{"compound": "ScAs", "space_group": "Fm-3m", "system": "on the lattice of ScSb", "method": "MACE-MPA-0 (machine-learned potential)", "polycrystalline P-wave velocity [km/s]": 4.013, "polycrystalline transverse sound velocity [km/s]": 2.440, "Debye temperature Θ_D from the average sound velocity [K]": 272.4}
{"compound": "H12CrN4Cl2I", "space_group": "C2/m", "method": "PBEsol", "lattice parameter a [Å]": 9.124, "b [Å]": 7.987, "lattice parameter c [Å]": 7.727, "crystallographic density D_x [g/cm3]": 2.047, "⟨d_NN⟩ [Å]": 1.290, "cell angle beta (conventional cell) [°]": 113.6, "experimental value": "a = 9.877, b = 8.497, c = 6.047 Å (crystal structure refinement, on the paper's own axes)"}